DFT results

clean tungsten (110) surface, reaction Hf(NMe2)4 → C8H23HfN4* + H* (by C-H scission; Hf(NMe2)4 = tetrakis(dimethylamido)hafnium) at a full inhibitor layer of 1-hexyne (bound by BuCCH → C6H9* + ½ H2; 5.4 per nm²), A = 1.48 nm², P = 10 Pa / transition-state theory on rev-vdW-DF2//r²SCAN+rVV10 (remark: not checked against measurements; from a constrained structure, not a true saddle; with estimated vibrations) / activation energy of the reaction from the adsorbed state, from the local Arrhenius slope at 250 °C 4.91 eV / log10(k/s⁻¹) from the adsorbed state at 250 °C -38.8 / log10 of the probability of reaction per gas-surface collision at 250 °C -53.6
HBr adsorbed on bare TiN(111), ending in Ti, coverage 1.08 per nm², intact / r²SCAN+rVV10 (remark: the slab's magnetism is unchecked; the slab's magnetism is probably much exaggerated; at best metastable, as a reacted form is lower in r2SCAN+rVV10) / shortest adsorbate–surface Br–Ti distance 2.68 Å / largest change in d(Br–H) from the free to the adsorbed molecule 0.050 Å
lone ruthenium (Ru) atom on free-standing monolayer h-BN with a six-atom vacancy cluster forming one ring / rev-vdW-DF2 on r²SCAN+rVV10 geometries (remark: the same calculation in r2SCAN+rVV10 missed its lab check) / depth of the deepest binding site below the free-atom energy (positive if bound) 6.48 eV / energy relative to an adatom on the pristine sheet at its deepest site -5.32 eV
wurtzite aluminum nitride, P on the Al site, charge -3, spin 1/2, about C1 symmetry, nucleus: N with 4 Al at 1.85 to 1.94 Å, 3.07 Å from the atom with the most spin / HSE06 (remark: this charge is never the stable one) / ¹⁴N A-tensor eigenvalue of smallest magnitude 13.9 MHz / intermediate-magnitude principal value of the ¹⁴N hyperfine tensor 13.9 MHz / largest-magnitude principal value of the ¹⁴N hyperfine tensor 19.6 MHz / core contribution to A_iso(¹⁴N) -1.52 MHz
vacuum-separated ZrO2 (111) slab containing 5 cation layers and constructed from the monoclinic structure (space group P21/c), HF adsorbed on both faces, 4 per 49 Å² on each / PBEsol on r²SCAN+rVV10 geometries (remark: not checked against measurements) / γ_surf (mean of both faces, relative to the crystal and free HF at 0 K) -0.83 J m-2 / ΔE vs. bulk m-phase (P21/c) and free HF at 0 K -255.9 meV per cation / energy of adsorption on the initially bare film, per HF (negative when energetically favoured) -1.629 eV
La4CoCd (F-43m), r2SCAN structure / r²SCAN + Boltzmann transport with a constant mean free path (remark: this method missed its lab check) / nH(295 K) from the magnitude of the mean Hall coefficient 0.513 ×10²² cm⁻³ / 295 K Hall mobility per nm of MFP 2.75 cm2/V·s
orthorhombic tungsten monoboride / r2SCAN / lattice constant a 3.1614 Å / length of lattice vector b 8.4582 Å / lattice constant c 3.0951 Å [lab value: a = 3.135, b = 8.454, c = 3.066 Å (on the paper's own axes)]
second transition state in the aqueous cleavage of the Ge-H bond of GeH(GeH3)F-H (a cluster model of germanium) by water, 3 further explicit waters, in pure water, associative path; at this point: Ge-H breaks and 4 H transfers / B3LYP-D4/C-PCM / interatomic distance r(Ge-H) for the bond to the departing group 1.812 Å / magnitude of the unstable-mode frequency 1026 cm⁻¹